Calculated properties

Nb₄C₃N₂ (space group No. 12) was studied in GGA-PBEsol, where its electronic DOS in a window of about ±0.4 eV centered on the Fermi energy equals 0.232 states/eV per atom.
Within PBE+D3(BJ), the (001) surface of rock-salt AlAs (space group Fm-3m) (15.8 Å film) is found to have an electronic DOS in a window of about ±0.2 eV centered on the Fermi energy of 0.448 states/eV per atom.
the Li₄SrP₂ (101̄0) surface (space group No. 166) (6.1 Å thick layer) was studied in GGA-PBEsol, where its mean nearest-neighbour (NN) spacing equals 2.461 angstrom, its vertical distance between the film's topmost and bottommost nuclei equals 6.375 angstrom and its shortest interatomic distance equals 2.254 angstrom.
Within HSE, the (100) face of rutile (TiO₂) (9.2 Å thick layer) is found to have a calculated energy band gap of 3.94 eV. In the lab, bulk TiO2 (rutile, P42/mnm) shows a band gap of 3.0 eV.
the TiTe₂ (001) surface (space group No. 227) (8.1 Å thick layer) was studied in PET-OMat-S (machine-learned potential), where its surface energy equals 0.28 J m⁻².
Within r²SCAN+rVV10, a two-dimensional (2D) nanosheet of WTeSe (space group No. 6) (layer count 3) (remark: doubtful) is found to have an E_vac − E_F of 4.79 eV.
Within MACE-MPA-0 (machine-learned potential), Zr₂TiSiO₈ (space group No. 119) is found to have a volume per atom of 12.1 Å³/atom.
the Ga₂AlP₃ (112̄0) surface (space group No. 156) (7.8 Å thick layer) was studied in GGA-PBE, where its mean nearest-neighbour (NN) spacing equals 2.354 angstrom, its vertical distance between the film's topmost and bottommost nuclei equals 6.272 angstrom and its shortest interatomic distance equals 2.340 angstrom.
The (110) surface of HfTa2Mo2C5 (space group C2/m) (11.9 Å film) was studied in GGA-PBE, where its mean nearest-neighbour (NN) spacing equals 2.098 angstrom, its vertical distance between the film's topmost and bottommost nuclei equals 11.24 angstrom and its shortest interatomic distance equals 1.865 angstrom.
Cs₂PdI₆ (space group No. 139) was studied in r²SCAN, where its volume per atom equals 42.6 Å³/atom.
P substituting for O (P_O) in SrPd₃O₄ (space group No. 223) (1 out of 16) was studied in GGA-PBEsol, where its substitutional energy equals 2.78 eV.
A neutral Ge vacancy in Ge (space group Ia-3) (32-atom cell, from the pure elements) was studied in DFT-LDA (remark: doubtful: it includes the strain energy of another functional's geometry), where its formation enthalpy equals 1.26 eV. Experiment gives Ge (Fd-3m) a vacancy formation energy of 2 eV (quenching).
Within r²SCAN, Zn substituting for In (Zn_In) (site 4 of 4) in In₄AlP₃As₂ (space group No. 160) (Zn doping level: 6.25%) (remark: doubtful) is found to have a total spin moment per cell of 0.000 Bohr magnetons and a maximum atom-resolved spin moment of 0.000 Bohr magnetons.
BiSbTe3 (space group R-3m) was studied in SevenNet-0+D3(BJ) (machine-learned potential), where its volume per atom equals 32.4 Å³/atom.
Cd8Zn4Se3S5Te4 (space group P1) was studied in GGA-PBEsol, where its volume per atom equals 26.4 Å³/atom.
Neutral Cu at an interstitial site (Cuᵢ) in ZrS₂ (space group No. 14) (24-atom host supercell, S-rich regime) was studied in r²SCAN+SOC (remark: doubtful: it includes the strain energy of another functional's geometry), where its formation enthalpy equals 0.54 eV.
Within rigid-ion Morse (force field), Mg₂TiSn₃O₁₀ (space group No. 8) is found to have a transverse acoustic velocity v_T in polycrystalline form of 3.792 km s⁻¹ and a θ_D from the mean sound velocity of 541.0 K.
Within GGA-PBE, a neutral missing N atom (v_N) (site 2 of 2) in beta-Si₃N₄ (space group No. 176) (28 atoms/cell) is found to have a total spin moment per cell of 1 Bohr magnetons and a maximum atom-resolved spin moment of 0.109 Bohr magnetons.
the ordered ZrSi₀.₅Ge₀.₅ (010) surface (space group No. 11) (3.9 Å thick layer) was studied in DFT-LDA, where its E_vac − E_F equals 3.86 eV.
the MgCdZn₂S₄ (112̄0) surface (space group No. 156) (7.8 Å thick layer) was studied in revPBE (remark: doubtful: it includes the strain energy of another functional's geometry), where its surface energy equals 0.35 J m⁻².
Within PBE+D3(BJ), a two-dimensional (2D) nanosheet of SnGeBi₄Se₈ (space group No. 8) (1 ML) is found to have a ΔE_f of -0.31 eV atom⁻¹.
Within GGA-PBEsol, the Ta₃CN₂ (010) surface (space group No. 40) (4.5 Å thick layer) is found to have a mean nearest-neighbour (NN) spacing of 1.999 angstrom, a vertical distance between the film's topmost and bottommost nuclei of 3.517 angstrom and a shortest interatomic distance of 1.983 angstrom.
Within GGA-PBEsol, the BiAs (112̄0) surface (space group No. 160) (8.4 Å thick layer) is found to have a mean nearest-neighbour (NN) spacing of 2.787 angstrom, a vertical distance between the film's topmost and bottommost nuclei of 6.495 angstrom and a shortest interatomic distance of 2.778 angstrom.
Within WC, the rhombohedral LiNbO₃ (112̄0) surface (space group No. 161) (5.1 Å thick layer) (remark: doubtful: it includes the strain energy of another functional's geometry) is found to have a surface energy of 1.08 J m⁻².
Within GGA-PBE, the CoAg (112̄0) surface (space group No. 166) (9.5 Å thick layer) is found to have a mean nearest-neighbour (NN) spacing of 2.526 angstrom, a vertical distance between the film's topmost and bottommost nuclei of 8.498 angstrom and a shortest interatomic distance of 2.286 angstrom.
CrBr3 (space group R-3) was studied in rev-vdW-DF2, where its volume per atom equals 26.3 Å³/atom. When it is measured, the volume is 25.74 Å³/atom (diffraction).
Cd₄Mg₂S₃Se₃ (space group No. 164) was studied in r²SCAN, where its cell parameter a equals 3.879 angstrom and its lattice constant c equals 19.13 angstrom.
Within MACE-MPA-0 (machine-learned potential), B₆P₄SbAs (space group No. 21) is found to have a polycrystalline longitudinal sound velocity of 7.884 km s⁻¹, a transverse acoustic velocity v_T in polycrystalline form of 4.194 km s⁻¹ and a θ_D from the mean sound velocity of 592.2 K.
Within DFT-LDA, the NaBiS₂ (100) surface (space group No. 43) (10.2 Å thick layer) is found to have a calculated energy band gap of 0.82 eV. When NaBiS2 (alloy, Fm-3m) is measured, the band gap is 1.4 eV (nanostructure, optical absorption).
the HfMoCN (112̄0) surface (space group No. 156) (7.5 Å thick layer) was studied in GGA-PBE, where its electronic DOS in a window of about ±0.2 eV centered on the Fermi energy equals 0.566 states/eV per atom.
Within PBE+D3(BJ), a neutral missing S atom (v_S) (2-fold site) in ordered P₂S₁.₅Se₁.₅ (space group No. 8) (30 atoms/cell) is found to have an average displacement of first-nearest-neighbor atoms away from the defect site of -0.075 angstrom and a maximum displacement of a host atom from its unrelaxed position of 0.188 angstrom.
Within DFT-LDA, I substituting for Te (I_Te) in a sheet of BiSbSe₂Te (1 out of 7) (remark: doubtful) is found to have an E_vac − E_F of 4.92 eV.